Simulation summary

Compound, Symmetry, System, Functional, Remark, Result, measured
lithium niobite (LiNbO₂), -, "(0001) in-plane biaxial strain of +1.5%, no out-of-plane cell relaxation", GW (G₀W₀@PBE), -, theoretical smallest direct gap 2.333 eV, -
CdBeSeTe, P3m1, -, PBEsol, -, shear modulus (Hill average) 20.38 GPa; Young's modulus (Hill average) 53.84 GPa; elastic constant C11 67.71 GPa; elastic constant C12 35.08 GPa; elastic constant C13 33.92 GPa, -
Pb, Fm-3m, at 2 GPa, PBE, -, density of states within about 0.2 eV of the Fermi level 0.500 states/eV per atom; mean Fermi velocity 14.11 10⁵ m/s, -
TiCuAl, F-43m, -, r²SCAN, -, longitudinal speed of sound in a polycrystal 6.522 km/s; transverse speed of sound in a polycrystal 3.625 km/s; elastic Debye temperature 476.2 K, -
TaMo₂, P-3m1, -, PET-MAD-S 1.6 (machine-learned potential), without LO-TO splitting, top optical phonon 191 cm-1, -
zinc-blende CdTe, F-43m, at 3 GPa, LAK, -, volume 35 Å³/atom, CdTe (F-43m) at ambient pressure: volume = 34.01 Å³/atom (diffraction)
ordered In₀.₅Al₀.₅Sb, P-4m2, (001) plane strained biaxially by -2.25%, PBEsol, without LO-TO splitting, top optical phonon 319 cm-1, -
InGaAlN3, P3m1, -, PBEsol, -, volume 12 Å³/atom, -
VZr₂N₃, I4/mmm, -, PBEsol, not the ground state; without LO-TO splitting, top optical phonon 656 cm-1, -
Li₂CuSb, P6₃/mmc, -, PET-OMAD-S (machine-learned potential), -, elastic constant C44 16.46 GPa; Poisson's ratio (Hill average) 0.231; longitudinal speed of sound in a polycrystal 4.237 km/s; transverse speed of sound in a polycrystal 2.506 km/s; elastic Debye temperature 317.4 K, -
Nb2GaC MAX phase, P63/mmc, -, PET-MAD-S 1.6 (machine-learned potential), -, volume 14 Å³/atom, -
WTaAl₂, P4/mmm, in the unit cell of TiTaAl₂, PBE, -, density of states within about 0.2 eV of the Fermi level 0.629 states/eV per atom; mean Fermi velocity 4.856 10⁵ m/s, -